| formula | symmetry | system | theory | remark | computed band gap E$_g$ [eV] | experiment |
|---|---|---|---|---|---|---|
| CoAuC$_2$Se$_2$ | Pc, no. 7 | under biaxial strain of -1.5% in the (001) plane | optB88-vdW | - | 0.00 | - |
| ordered Mg$_{0.5}$Zn$_{0.5}$O | R$\bar{3}$m, no. 166 | [11$\bar{2}$0] axis strained uniaxially by -1.5% | mBJ | - | 4.12 | Mg0.5Zn0.5O (alloy): band gap 4.5 eV (film) |
| Ti2Sn3S5Se5 | P3m1 | +1.5% biaxial strain in the (0001) plane | PBE+D3(BJ) | doubtful: the gap is so narrow that the bands may be crossed or inverted | 0.02 | - |
| BaSrTi$_2$O$_6$ | P4mm, no. 99 | [100] axis strained uniaxially by +1.2% | r²SCAN+D3(BJ) | - | 2.25 | Ba0.5Sr0.5TiO3 (alloy, Pm-3m): optical gap 3.2 eV (film, spin-coated at 8000 rpm on Si(100), annealed 850 C, reflectance Tauc plot) |
| ordered GaSe$_{0.75}$S$_{0.25}$ | P3m1, no. 156 | - | HSE06@PBE | - | 1.67 | - |
| ordered In$_{1.5}$Al$_{0.5}$O$_3$ | R3, no. 146 | under biaxial strain of -0.8% in the (0001) plane | HSE06@PBE | - | 3.60 | - |
| CdIn$_2$Se$_4$ | P$\bar{4}$2m, no. 111 | +2.25% shear, axes [110] and [001] | GGA-PBEsol | - | 0.84 | unstrained CdIn2Se4 (α, P-42m): band gap 1.55 eV (indirect, photoconductivity) |
| NiCo$_2$Si$_6$ | P$\bar{3}$m1, no. 164 | at p = 5 GPa | GGA-PBEsol | - | 0.00 | - |
| W3MoSi8 | C2/m | - | WC | - | 0.00 | - |
| CdHgSSe | R3m | +2.4% uniaxial strain along [0001], other dimensions held | LAK | - | 0.29 | - |
| Sn$_6$S | P$\bar{3}$1c, no. 163 | under biaxial strain of -0.5% in the (0001) plane | vdW-DF | - | 0.00 | - |
| β-PtO$_2$ | - | - | vdW-DF-cx | - | 0.63 | PtO2 (P-3m1): band gap 1.8 eV (nanostructure, quoted from Jin et al.) |
| NiPdRh4S8 | F-43m | at 1.5 GPa | GGA-PBEsol | - | 0.00 | - |
| TiGeO$_4$ | P$\bar{4}$2$_1$m, no. 113 | - | HSE | - | 3.18 | - |
| layered hexagonal AlN | P6$_3$/mmc, no. 194 | [0001] axis strained uniaxially by -1.2% | SCAN | - | 3.92 | unstrained AlN (phase not stated): band gap 6.28 eV (5 K, direct, optical absorption) |
| Ge3Si | Cm | - | HSE03 | - | 0.75 | - |